| formula | symmetry | functional | remark | heat of formation [eV/atom] | experiment |
|---|---|---|---|---|---|
| monoclinic As3 Ba1 | P21/c | r2SCAN meta-GGA | - | -0.77 | - |
| Rb2HgSe | Fm-3m | r2SCAN meta-GGA | - | -0.92 | - |
| orthorhombic Al1 Lu2 Si2 | Immm | HSE06 hybrid DFT | - | -0.74 | - |
| CsRb2KI4 | Cmmm | DFT-LDA | - | -2.03 | - |
| tetragonal Li1 O4 Rb1 Te1 | I-4 | r2SCAN meta-GGA | - | -1.56 | - |
| tetragonal Al1 Mg3 Y4 | P4/mmm | mBEEF | - | -0.23 | - |
| PbSn4S5 | R-3m | DFT (PBEsol) | - | -0.48 | - |
| KBiS2 | P-3m1 | DFT (PBEsol) | - | -0.80 | - |
| rhombohedral Pb4 S1 Se2 Te1 | R3m | r2SCAN+SOC | doubtful: it includes the strain energy of another functional's geometry | -0.52 | - |
| tetragonal Ba1 O6 Pb1 Ti2 | P4mm | DFT (PBEsol) | - | -2.80 | - |
| Ga2AlNAs2 | P3m1 | HSE06 hybrid DFT | - | -0.21 | - |
| tetragonal Ge2 Nb1 V2 Zr1 | P4mm | PET-OMAD-S (machine-learned potential) | - | -0.62 | - |
| rhombohedral Ga3 In1 P4 | R3m | rSCAN | doubtful: it includes the strain energy of another functional's geometry | -0.46 | - |
| tetragonal Bi4 Ge1 Sn1 Zn2 | I-4 | r2SCAN+D3(BJ) | doubtful: it includes the strain energy of another functional's geometry | 0.13 | - |
| tetragonal Cs1 O4 Rb2 Tc1 | I-4 | r2SCAN+D3(BJ) | - | -1.70 | - |
| monoclinic Al1 In3 S6 | Cm | r2SCAN meta-GGA | - | -0.85 | - |
| Fe2O3 | R-3c | r2SCAN+rVV10 | doubtful | -1.57 | formation enthalpy = -825 kJ/mol (dehydrated at 400 C) |
| Cu2HgPbSe2Te2 | Fmm2 | HSE06 hybrid DFT | doubtful: it includes the strain energy of another functional's geometry | -0.24 | - |
| hexagonal Pt1 Rh1 Ta1 | P63/mmc | r2SCAN meta-GGA | - | -0.62 | - |
| Fe2Co2NiPt3 | Fmmm | PET-OMat-S (machine-learned potential) | - | -0.16 | - |
| trigonal Cd1 Hg1 Se6 Zn4 | P3m1 | r2SCAN meta-GGA | - | -0.70 | - |
| beta-mercury sulfide | - | MACE-MPA-0 (machine-learned potential) | - | -0.14 | formation enthalpy = -46.7 kJ/mol, or -0.242 eV/atom (298.15 K, critically selected value) |
| rhombohedral Ag1 Ni1 Sr1 Zn1 | R3m | r2SCAN+rVV10 | - | -0.12 | - |
| tetragonal ZnSe (zinc selenide) | P42/mnm | vdW-DF3-opt2 | - | -0.61 | ZnSe (F-43m): formation enthalpy = -163 kJ/mol (298 K) |
| PbZn3Te4 | R3m | DFT (PBEsol) | - | -0.30 | - |
| tetragonal La2 Pt1 Se1 | P4/mmm | MACE-MPA-0 (machine-learned potential) | - | -1.54 | - |
| tetragonal Pd1 Pt1 Sn4 | P4/mmm | DFT (PBEsol) | - | -0.45 | - |
| Ca5Mg | P-62m | mBEEF | - | 0.04 | - |
| tetragonal Cd4 S2 Se1 Te1 | P-4m2 | PET-MAD-S 1.6 (machine-learned potential) | - | -0.73 | - |
| tetragonal Mo1 Nb7 Ta4 | I4/mmm | BEEF-vdW | - | -0.02 | - |
| tetragonal As1 Ge1 Mo1 | P4/nmm | rSCAN | - | -0.04 | - |
| rhombohedral Br6 In2 K1 La1 | R3 | r2SCAN+rVV10 | - | -1.74 | - |